PET-MAD-S 1.6 (machine-learned potential) run on BiCa2Cl (space group R-3m, no. 166) finished: enthalpy of formation = -1.6 eV atom⁻¹
r2SCAN+D3(BJ)+SOC run on CaSr3S4 (space group Cmmm, no. 65) finished: enthalpy of formation = -2.6 eV atom⁻¹
PBEsol run on Ga3Ir4Ge (space group P4/mmm, no. 123) finished: enthalpy of formation = -0.3 eV atom⁻¹
SCAN+rVV10 run on NiO (space group R-3m, no. 166) finished: enthalpy of formation = -1.4 eV atom⁻¹ [observed: formation enthalpy = -239.7 kJ/mol (powder, 298 K, experimental value from Kubaschewski's thermochemical tables)]
PET-OMat-S (machine-learned potential) run on Zn3Pd (space group Cmcm, no. 63) finished: enthalpy of formation = -0.3 eV atom⁻¹
r²SCAN run on AlInSe2 (space group P-1, no. 2) finished: enthalpy of formation = -0.8 eV atom⁻¹
MS0 run on PdSr3Ba2 (space group Immm, no. 71) finished: enthalpy of formation = -0.2 eV atom⁻¹
AM05 run on Sn2GeSi7 (space group R3m, no. 160) (remark: doubtful: it includes the strain energy of another functional's geometry) finished: enthalpy of formation = 0.1 eV atom⁻¹
PET-OMat-S (machine-learned potential) run on RuNb5 (space group Cmmm, no. 65) finished: enthalpy of formation = -0.1 eV atom⁻¹
PET-MAD-S 1.6 (machine-learned potential) run on In5Al3 (space group Amm2, no. 38) finished: enthalpy of formation = 0.2 eV atom⁻¹
r²SCAN run on PdHfGe (space group P-6m2, no. 187) finished: enthalpy of formation = -0.7 eV atom⁻¹
rVV10 run on Nb2SnSSe5 (space group P3m1) finished: enthalpy of formation = -0.6 eV atom⁻¹
PBEsol run on AlNaNH (space group P6_3mc, no. 186) finished: enthalpy of formation = -0.7 eV atom⁻¹
r2SCAN+SOC run on Pd3Ge (space group I4/mcm, no. 140) finished: enthalpy of formation = -0.4 eV atom⁻¹
PBEsol run on GaAl4PN4 (space group P1) finished: enthalpy of formation = -1.0 eV atom⁻¹
optB86b-vdW run on ScSi2 (space group Cmcm, no. 63) (remark: doubtful: it includes the strain energy of another functional's geometry) finished: enthalpy of formation = -0.6 eV atom⁻¹